Simulation summary

- W2S3Se, sheet, -1.5% uniaxial strain along a shortest lattice vector: PBE theoretical direct band gap 1.876 eV
- ordered Hg0.5Zn0.5S (P3m1), +1.6% uniaxial strain along [0001]: PW91 theoretical direct band gap 0.585 eV
- Ca2KRbF6 (Fm-3m), +2% uniaxial strain along [001]: HSE06@PBE theoretical direct band gap 8.483 eV
- TiZrSr2O6 (P4/mmm), on the lattice of Ca2ZrTiO6: PBEsol+U theoretical direct band gap 2.449 eV
- potassium hexachlorostannate (K2SnCl6) (P21/c), +1.6% biaxial strain in the (010) plane: HSE06@PBE theoretical direct band gap 4.251 eV
- Zn2AsF (R3m), at 10 GPa: PBE+D3 theoretical direct band gap 0.486 eV
- LiRbS (P63/mmc), on the lattice of KLiS: r²SCANh theoretical direct band gap 4.277 eV
- ordered Sr0.5Ca0.5F2 (P4/mmm): r²SCAN theoretical direct band gap 7.687 eV
- Mo4Se3Te5 (Pm), -3% biaxial strain in the (001) plane, other dimensions held: HSE06@PBE theoretical direct band gap 1.166 eV
- magnesium metasilicate (MgSiO3) (Cm), at 2.5 GPa: HSE06@PBE theoretical direct band gap 3.845 eV; vs measured: MgSiO3 (enstatite, Pbca) at ambient pressure: band gap = 8.8 eV (300 K, normal-incidence specular reflectance)
- Li4PCl (R-3m): GW (G0W0 from PBE) theoretical direct band gap 1.923 eV
- ordered In0.25Al0.75N (Cm), -1.5% uniaxial strain along [010]: LAK theoretical direct band gap 3.072 eV
- zincblende Si0.5Ge0.5: PBE theoretical direct band gap 1.588 eV
- strontium peroxide (SrO2) (I4/mmm): LDA theoretical direct band gap 2.789 eV
- TiZr2HfO8 (I-4), +2% uniaxial strain along [110]: GW (G0W0 from PBEsol) theoretical direct band gap 5.344 eV
- Sn2SiGeO8 (Pmmm): HSE06@PBE theoretical direct band gap 2.976 eV
- Al2CS (P3m1): GW (G0W0 from LDA) theoretical direct band gap 2.968 eV
- tantalum pentoxide (Ta2O5) (Pmmn): PBE theoretical direct band gap 3.209 eV; vs measured: Ta2O5 (Amm2): band gap = 4.0 eV (powder, diffuse reflectance)
- ilmenite-type magnesium metagermanate (R-3), at 3 GPa: HSE06@PBE theoretical direct band gap 5.989 eV; vs measured: MgGeO3 (Pbca) at ambient pressure: optical gap = 5.68 eV (polycrystal, 295 K, diffuse reflectance)
- cadmium metastannate (CdSnO3) (R-3), on the lattice of CoSnO3: rev-vdW-DF2 theoretical direct band gap 1.793 eV; vs measured: unstrained CdSnO3 (ilmenite, R-3): band gap = 3.07 eV
- ordered GaP0.875As0.125 (F-43m): LDA theoretical direct band gap 1.164 eV
- ordered MoS1.5Te0.5 (P3m1), -1.5% biaxial strain in the (0001) plane: HSE06@PBE theoretical direct band gap 1.556 eV
- gallium arsenide (GaAs): HSE06 theoretical direct band gap 1.622 eV; vs measured: band gap = 1.4 eV (cubic, 298 K)
- BST50 (BaSrTi2O6) (Cm), -3% biaxial strain in the (001) plane: r²SCAN theoretical direct band gap 2.974 eV; vs measured: BaSrTi2O6 (alloy, Pm-3m): smallest direct gap = 3.96 eV (film, optical transmittance)